First-principles data

Q: What does rSCAN give for TiWN2 in P-6m2?
A: The electronic DOS in a window of about ±0.2 eV centered on the Fermi energy is 0.173 states/eV per atom and the average band velocity magnitude at EF is 2.569 10⁵ m/s.

Q: What does PW91 give for AgAl in No. 156 (keeping the AgIn lattice) (remark: doubtful)?
A: The electronic DOS in a window of about ±0.2 eV centered on the Fermi energy is 0.382 states/eV per atom and the average band velocity magnitude at EF is 8.194 10⁵ m/s.

Task: estimate the PBE result for GeIn in No. 221.
Answer: electronic DOS in a window of about ±0.2 eV centered on the Fermi energy 0.507 states/eV per atom and average band velocity magnitude at EF 11.97 10⁵ m/s

Q: What does r²SCAN give for α-Sn in No. 227 (ε_biax = -0.5% in the (001) plane)?
A: The electronic DOS in a window of about ±0.2 eV centered on the Fermi energy is 0.029 states/eV per atom, the elastic strain energy is 0.382 meV/atom and the average in-plane stress (σxx + σyy)/2 (tensile > 0) is -0.342 GPa.

Task: estimate the WC result for In2Cu in No. 164.
Answer: electronic DOS in a window of about ±0.2 eV centered on the Fermi energy 0.359 states/eV per atom

Experiment gives unstrained NiSi2 (Fm-3m) a plasma energy of 4.6 eV (Drude fit to optical constants).
Task: estimate the r²SCAN result for CaF2-type NiSi2 ([001]–[110] shear strain: +4.5%).
Answer: electronic DOS in a window of about ±0.2 eV centered on the Fermi energy 0.280 states/eV per atom, average band velocity magnitude at EF 6.312 10⁵ m/s, direction-averaged Drude plasma frequency 5.404 eV, directionally averaged resistivity–mean free path product 13.35 10⁻¹⁶ Ω m², elastic strain energy 8.215 meV/atom and shear component of the stress tensor 4.245 GPa

Task: estimate the PBEsol result for NbGe3 in No. 139.
Answer: electronic DOS in a window of about ±0.2 eV centered on the Fermi energy 0.754 states/eV per atom, average band velocity magnitude at EF 4.857 10⁵ m/s, direction-averaged Drude plasma frequency 6.337 eV, in-plane Drude plasma frequency 6.196 eV, Drude plasma energy ħω_p along the c axis 6.611 eV and directionally averaged resistivity–mean free path product 7.290 10⁻¹⁶ Ω m²

Task: estimate the LDA result for VWC in No. 119.
Answer: electronic DOS in a window of about ±0.2 eV centered on the Fermi energy 0.649 states/eV per atom

Q: What does PBE give for PdTe2 in No. 164 (under uniaxial strain of -4.5% in the [11-20] direction, other dimensions fixed)?
A: The electronic DOS in a window of about ±0.2 eV centered on the Fermi energy is 0.477 states/eV per atom, the average band velocity magnitude at EF is 6.931 10⁵ m/s, the elastic strain energy is 17.17 meV/atom and the uniaxial tensile stress (negative in compression) is -4.977 GPa.

When Pd (Fm-3m) at ambient pressure is measured, the plasma energy is 5.46 eV (Drude fit by eye to infrared optical constants).
Task: estimate the AM05 result for Pd in Fm-3m (at 4 GPa).
Answer: electronic DOS in a window of about ±0.2 eV centered on the Fermi energy 2.098 states/eV per atom, average band velocity magnitude at EF 3.029 10⁵ m/s, direction-averaged Drude plasma frequency 7.598 eV and directionally averaged resistivity–mean free path product 4.008 10⁻¹⁶ Ω m²

Task: estimate the LDA result for Li2AuIn in F-43m.
Answer: electronic DOS in a window of about ±0.2 eV centered on the Fermi energy 0.295 states/eV per atom, average band velocity magnitude at EF 10.84 10⁵ m/s, GH 24.01 GPa, E_Hill 64.76 GPa, single-crystal elastic constant C11 82.19 GPa and single-crystal elastic constant C12 65.79 GPa

Task: estimate the PBE result for AgAl3 in No. 194.
Answer: electronic DOS in a window of about ±0.2 eV centered on the Fermi energy 0.435 states/eV per atom

Task: estimate the r²SCAN result for rhombohedral Sb in R-3m (remark: doubtful).
Answer: electronic DOS in a window of about ±0.2 eV centered on the Fermi energy 0.085 states/eV per atom

Q: What does PBE give for hcp Ag in P63/mmc (+2% uniaxial strain along [1-100])?
A: The electronic DOS in a window of about ±0.2 eV centered on the Fermi energy is 0.287 states/eV per atom and the average band velocity magnitude at EF is 12.98 10⁵ m/s.

Q: What does PBEsol+SOC give for NbIr in No. 51 (keeping the WIr lattice)?
A: The electronic DOS in a window of about ±0.2 eV centered on the Fermi energy is 0.877 states/eV per atom.

As measured, unstrained Ti (P63/mmc) has a plasma energy of 2.52 eV (Drude fit by eye to infrared optical constants).
Task: estimate the PW91 result for alpha-Ti in P63/mmc (-1.5% biaxial strain in the (0001) plane).
Answer: electronic DOS in a window of about ±0.2 eV centered on the Fermi energy 1.095 states/eV per atom, average band velocity magnitude at EF 2.682 10⁵ m/s, direction-averaged Drude plasma frequency 3.773 eV, in-plane Drude plasma frequency 3.665 eV, Drude plasma energy ħω_p along the c axis 3.980 eV and directionally averaged resistivity–mean free path product 11.95 10⁻¹⁶ Ω m²

Q: What does PBEsol give for cubic Laves phase ZrMo2 (at a pressure of 5 GPa)?
A: The electronic DOS in a window of about ±0.2 eV centered on the Fermi energy is 0.534 states/eV per atom, the direction-averaged Drude plasma frequency is 5.238 eV and the directionally averaged resistivity–mean free path product is 11.13 10⁻¹⁶ Ω m².

Task: estimate the LDA result for hcp Cd in P63/mmc (at 1 GPa).
Answer: electronic DOS in a window of about ±0.2 eV centered on the Fermi energy 0.261 states/eV per atom

Task: estimate the r²SCAN result for NbIr3 in No. 221.
Answer: electronic DOS in a window of about ±0.2 eV centered on the Fermi energy 0.343 states/eV per atom and average band velocity magnitude at EF 6.602 10⁵ m/s

Q: What does r2SCAN+D3(BJ) give for SrIn4 in No. 139?
A: The electronic DOS in a window of about ±0.2 eV centered on the Fermi energy is 0.215 states/eV per atom.

Task: estimate the r²SCAN result for H-phase Ti2AlN (ε_biax = +1.2% in the (0001) plane).
Answer: electronic DOS in a window of about ±0.2 eV centered on the Fermi energy 0.455 states/eV per atom, elastic strain energy 3.841 meV/atom and average in-plane stress (σxx + σyy)/2 (tensile > 0) 4.023 GPa

Q: What does PBE give for Ni2AgGe in Fm-3m (on the lattice of Ni2AgSn)?
A: The electronic DOS in a window of about ±0.2 eV centered on the Fermi energy is 0.699 states/eV per atom, the average band velocity magnitude at EF is 4.773 10⁵ m/s and the highest spin magnetic moment among all atomic sites is 0.000 μ_B.

Q: What does r²SCAN give for LuAuGe in P63mc (at 12 GPa)?
A: The electronic DOS in a window of about ±0.2 eV centered on the Fermi energy is 0.110 states/eV per atom, the direction-averaged Drude plasma frequency is 1.620 eV, the in-plane Drude plasma frequency is 1.799 eV, the Drude plasma energy ħω_p along the c axis is 1.184 eV, the directionally averaged resistivity–mean free path product is 93.27 10⁻¹⁶ Ω m² and the ρλ figure of merit for basal-plane transport is 80.95 10⁻¹⁶ Ω m².

Q: What does PBEsol give for TiRuAgGa in No. 119?
A: The electronic DOS in a window of about ±0.2 eV centered on the Fermi energy is 0.612 states/eV per atom, the average band velocity magnitude at EF is 3.733 10⁵ m/s, the GH is 34.32 GPa, the E_Hill is 96.70 GPa, the single-crystal elastic constant C11 is 207.3 GPa and the single-crystal elastic constant C12 is 197.0 GPa.